| compound | symmetry | case | functional | remark | result | experiment |
|---|---|---|---|---|---|---|
| Pb$_3$Si | P3m1 | - | PBEsol | - | energy of formation 0.5 eV per atom | - |
| RbDyCoO$_3$ | C2/m | - | PBE+U | - | energy of formation -2.4 eV per atom | - |
| Ti$_2$SnO$_6$ | C2 | on the lattice of SnGe2O6 | PBE+SOC | - | theoretical band gap 3.6 eV | - |
| Co$_2$Pd | Cmcm | no spin | LDA | doubtful: it includes the strain energy of another functional's geometry | energy relative to the ferromagnetic start 221.4 meV per Co atom | - |
| Ta$_2$NbWO$_8$ | C2/m | +1.2% biaxial strain in the (001) plane | PBE | - | volume 12 Å³ per atom | - |
| WMoO$_5$ | Amm2 | - | LDA | - | volume 13 Å³ per atom | - |
| ordered Ge$_{0.875}$Si$_{0.125}$ | R3 | +0.75% shear strain between [0001] and [1-100] | Tersoff (force field) | - | energy relative to the unstrained cell 0.142 meV/atom; shear stress 0.287 GPa | - |
| LiNbO3-type zinc metagermanate | - | +1% biaxial strain in the (10-10) plane | rigid-ion Morse (force field) | - | energy relative to the unstrained cell 2.573 meV/atom; mean in-plane stress, positive in tension 4.311 GPa | - |
| HfZrSiGeTe$_8$ | - | isolated sheet, +2% uniaxial strain along a shortest lattice vector | PBE | - | ionization potential 4.9 eV | - |
| AgInCuSn | Pm | at 6 GPa | r2SCAN | - | density of states within about 0.2 eV of the Fermi level 0.307 states/eV per atom | - |
| PdAuSn$_8$ | C222 | - | rev-vdW-DF2 | doubtful: it includes the strain energy of another functional's geometry | energy of formation -0.2 eV per atom | - |
| Ga2PAs | P3m1 | - | GW (G0W0 from PBEsol) | - | theoretical smallest direct gap 1.521 eV | GaP0.5As0.5 (alloy, F-43m): smallest direct gap = 2.04 eV (polycrystal, 1e+17 carriers per cm³, 300 K, electroreflectance) |
| GaBAs$_2$ | R3m | - | PBE | - | volume 19 Å³ per atom | - |
| HfWO$_5$ | Pmc2$_1$ | - | LDA | doubtful | hole mass (harmonic mean over directions) 8.581 m_e | - |
| Ba$_3$VMn$_2$O$_9$ | R$\bar{3}$m | - | PBE+U | - | largest spin moment on one atom 3.580 μB | - |
| PtS2 | - | sheet | PBE | - | ionization potential 6.4 eV | - |
| ordered ZnSe$_{0.5}$Te$_{0.5}$ | R3m | +1.5% biaxial strain in the (0001) plane | Stillinger-Weber (force field) | - | volume 26 Å³ per atom | - |
| HgMnTe$_2$ | Cm | - | r2SCAN | doubtful: it includes the strain energy of another functional's geometry | energy of formation -0.4 eV per atom | - |
| As3Ga3N4Sb2 | P3m1 | at 3 GPa | r²SCAN+rVV10 | doubtful | shortest distance from Sb to its first shell of neighbours 2.721 Å | - |
| L10 iron platinum | - | - | SCAN | - | net moment 1.7 μB per atom | net moment = 1.7 μB/atom |
| C (carbon) | Fd$\bar{3}$m | +0.5% biaxial strain in the (001) plane | PBE | - | theoretical smallest direct gap 5.439 eV | unstrained C (diamond, Fd-3m): smallest direct gap = 7.4 eV (298 K) |
| ordered Ge$_{0.125}$Si$_{0.875}$ | P$\bar{4}$m2 | - | PBE | - | theoretical band gap 0.6 eV | - |
| Zn$_4$SSe$_2$Te | Pmm2 | +2% uniaxial strain along [100] | PBE | - | mean electron mass 0.11 electron masses | - |
| theta-TaN | P-6m2 | +1.6% uniaxial strain along [1-100] | vdW-DF | without LO-TO splitting | top optical phonon 509 cm⁻¹ | - |
| ordered Ge$_{0.5}$Si$_{0.5}$S$_2$ | I$\bar{4}$ | - | PBEsol | - | theoretical smallest direct gap 2.572 eV | - |
| SnSi$_{11}$ | Cm | - | r2SCAN | - | energy of formation 0.2 eV per atom | - |
| ordered Hf$_{0.5}$Ti$_{0.5}$O$_2$ | P2$_1$/c | - | PBEsol | - | lattice constant a 5.598 Å; lattice constant b 4.730 Å; lattice constant c 5.614 Å; density 7.066 g/cm³; mean distance to the nearest neighbour 1.968 Å; β of the conventional cell 113.3 ° | Hf0.5Ti0.5O2 (Pbcn): density = 7.21 g/cm³ |
| Co2PdPt | P21/m | - | WC | - | density of states within about 0.2 eV of the Fermi level 1.080 states/eV per atom; spin polarisation near the Fermi level -66.99 %; largest spin moment on one atom 1.890 μB | - |
| ordered Ge$_{0.625}$Si$_{0.375}$ | P3m1 | +3% biaxial strain in the (0001) plane | GFN1-xTB (tight binding) | - | energy relative to the unstrained cell 18.93 meV/atom; mean in-plane stress, positive in tension 4.035 GPa | - |
| ZnAuCu | Imma | - | PBE | - | density of states within about 0.2 eV of the Fermi level 0.326 states/eV per atom | - |
| Si$_5$C$_3$Ge$_2$ | P3m1 | - | SCAN | doubtful: it includes the strain energy of another functional's geometry | energy of formation 0.1 eV per atom | - |
| Mg$_3$Cd$_4$HgSe$_8$ | Pm | -1% biaxial strain in the (010) plane | revPBE+D3 | - | hole mass (harmonic mean over directions) 0.355 m_e; energy relative to the unstrained cell 0.431 meV/atom; mean in-plane stress, positive in tension -0.365 GPa | - |